Simulation summary

* cubic potassium manganese trifluoride: GGA-PBEsol volume 14.4 Å³/atom; vs measured: volume 14.68 Å³/atom (240 K, diffraction)
* Cd$_{2}$SeTe (No. 156): GGA-PBEsol volume 31.2 Å³/atom
* palladium (Pd): MACE-MPA-0 (machine-learned potential) volume 15.5 Å³/atom; vs measured: volume 14.71 Å³/atom (diffraction)
* HgSiNBi (No. 156): optB88-vdW volume 24.1 Å³/atom
* vacancy-ordered double perovskite Rb2SnCl6 (Fm-3m): PBEsol+D3(BJ) volume 26.4 Å³/atom; vs measured: volume 28.94 Å³/atom (diffraction)
* GaIn5N6 (P3m1), +3% biaxial strain in the (11-20) plane: PET-MAD-S 1.6 (machine-learned potential) volume 15.4 Å³/atom
* SiC (P3m1), at 3 GPa: GFN1-xTB (tight binding) volume 11.1 Å³/atom; vs measured: SiC (24-layer polytype, R3m) at ambient pressure: volume 10.37 Å³/atom (diffraction)
* CuAu-ordered Ga$_{2}$SbAs: SevenNet-0 (machine-learned potential) volume 26.7 Å³/atom